First-principles data

1. BeMnF6 in #5: r²SCAN energy of formation -2.92 eV per atom
2. lithium orthoplumbate in #63: r²SCAN energy of formation -1.74 eV per atom
3. LaAgRuO4 in #26: r²SCAN energy of formation -1.86 eV per atom
4. In2AsN in #143: r2SCAN+rVV10 energy of formation -0.18 eV per atom
5. Sr3PtN2S2 in #14: r²SCAN energy of formation -1.47 eV per atom
6. MgAlGeN3 in #4: r²SCAN energy of formation -1.00 eV per atom
7. KCo2Te2 in #63: r²SCAN energy of formation -0.38 eV per atom
8. Tl2InTaS5 in #139: r²SCAN energy of formation -0.70 eV per atom
9. Mn4AlSnGe in #99: r²SCAN energy of formation -0.11 eV per atom
10. CrB-type nickel monoboride: r2SCAN+rVV10 energy of formation -0.26 eV per atom [measured: formation enthalpy = -46 kJ/mol (quoted from thermochemical reference data)]
11. ScAl2N3 in #194: r²SCAN energy of formation -1.54 eV per atom
12. Hf3MoAs6 in #11: r2SCAN+rVV10 energy of formation -0.74 eV per atom
13. Ga2CrO5 in #58: r2SCAN+U energy of formation -2.04 eV per atom
14. Ba3B16O8 in #5: r²SCAN energy of formation -1.57 eV per atom
15. Ti6Cr6Ge3SiSb2 in #174: GGA-PBEsol energy of formation -0.40 eV per atom
16. trigonal tellurium: r2SCAN+rVV10 energy of formation 0.00 eV per atom [measured: Te (amorphous): formation enthalpy = 2.7 kcal/mol (298 K, relative to crystalline Te)]
17. Al2SiO5 in #44: r²SCAN energy of formation -3.17 eV per atom [measured: Al2SiO5 (sillimanite, Pnma): formation enthalpy = -619.8 kcal/mol (298 K)]
18. ScZnGe2 in P4/nmm, no spin: r²SCAN energy of formation -0.44 eV per atom
19. Nb3C in #12: r²SCAN energy of formation -0.38 eV per atom
20. Mg5Te4S in P21/m: r2SCAN+rVV10 energy of formation -1.09 eV per atom
21. ZnAl2SnO6 in #2: r2SCAN+rVV10 energy of formation -2.54 eV per atom
22. BaCo4N2 in C2/m: r²SCAN energy of formation -0.21 eV per atom
23. AgHf2BO6 in #2: r²SCAN energy of formation -2.88 eV per atom
24. Sc2MoN in #2: r²SCAN energy of formation -1.06 eV per atom
25. FeScRuO5 in P21/c: r2SCAN+U energy of formation -2.19 eV per atom
26. MgSi5 in #164: r²SCAN energy of formation 0.08 eV per atom
27. GaCrGeS5 in #31: r2SCAN+rVV10 energy of formation -0.72 eV per atom
28. Cu3AsP in P-3m1: r2SCAN+rVV10 energy of formation -0.04 eV per atom
29. Mo3O8 in Cmmm: r2SCAN+rVV10 energy of formation -2.10 eV per atom
30. TiIrF5 in #65: r2SCAN+U+rVV10 energy of formation -2.72 eV per atom
31. RhZn3Sb3 in #162: r2SCAN+rVV10 energy of formation 0.04 eV per atom
32. Bi2SbSe5 in P-3m1: r2SCAN+rVV10 energy of formation -0.26 eV per atom